Simulation summary

FeB in Pnma by GGA-PBEsol -> volume 7.7 Å³ per atom; vs experimental value: volume = 8.23 Å³/atom (300 K, diffraction)
zinc(II) selenide (ZnSe) in #186, keeping the ZnS lattice by GGA-PBE -> shear modulus (Hill average) 22.85 GPa, Young's modulus (Hill average) 64.10 GPa, elastic constant C11 140.4 GPa, elastic constant C12 99.55 GPa, elastic constant C13 83.91 GPa; vs experimental value: unstrained ZnSe (F-43m): shear modulus = 29.1 GPa, Young's modulus = 70 GPa (polycrystal, CVD)